Simulation summary

## Sr2MgCu2 [Immm]
r2SCAN results
calculated band gap Eg: 0.00 eV

## LaYPdCu [No. 216]
r2SCAN results
calculated band gap Eg: 0.00 eV

## Cu2CdSiS4 [I-42m]
HSE06 results
calculated band gap Eg: 2.31 eV
lab value: Cu2CdSiS4 (Pmn21): optical gap 2.52 eV (at an unstated temperature, by diffuse reflectance spectroscopy)

## Ni5SnS2 [I4/mmm]
HSE06 results
calculated band gap Eg: 0.00 eV

## Mg2Pd3Al5 [Cmc21]
r2SCAN results
calculated band gap Eg: 0.00 eV

## Ba2Ca2Bi3 [No. 12]
HSE06 results
calculated band gap Eg: 0.86 eV

## C10H16CoN2O4S4 [P21/c]
r2SCAN+rVV10 results
calculated band gap Eg: 1.64 eV

## BaCr2Nb2O11 [No. 5]
HSE06 results
calculated band gap Eg: 2.20 eV

## Ca2Os2O7 [C2]
HSE06 results
calculated band gap Eg: 1.58 eV
lab value: Ca2Os2O7 (weberite, orthorhombic, Imma): band gap 0.24 eV (20 K, optical reflectance)

## Cu2GeTeS2 [No. 44]
HSE06 results
calculated band gap Eg: 1.01 eV

## Ba2ZnZrSe5 [Cmc21]
HSE06 results
calculated band gap Eg: 1.33 eV

## Na3LiBe2H8 [No. 164]
r2SCAN results
calculated band gap Eg: 5.27 eV